Computed values

Crystal & Space group & System & Method & Volume [Å³ per atom] & expt. \\
\hline
Au2HPS4 & P1 & - & SevenNet-l3i5 (machine-learned potential) & 29.1 & - \\
AlPSSe3 & P1 & - & r²SCAN+D3(BJ) & 24.9 & - \\
ordered Cd0.5Hg0.5S0.5Se0.5 & Pmm2, #25 & - & PBEsol & 26.7 & - \\
RuB2-type osmium diboride & - & - & HSEsol & 8.9 & volume = 9.18 Å³/atom (diffraction) \\
PdTeSe & P3m1, #156 & - & WC & 21.4 & - \\
Ca3At4I2 & P-1, #2 & - & PET-MAD-S 1.6+D3(BJ) (machine-learned potential) & 41.6 & - \\
ordered TiTa0.5Nb0.5Cu4 & C2/m, #12 & +1% (010) biaxial strain & PBEsol & 13.2 & - \\
β-GaSe & P63/mmc & - & PBEsol+D3(BJ) & 23.0 & volume = 24.24 Å³/atom (diffraction) \\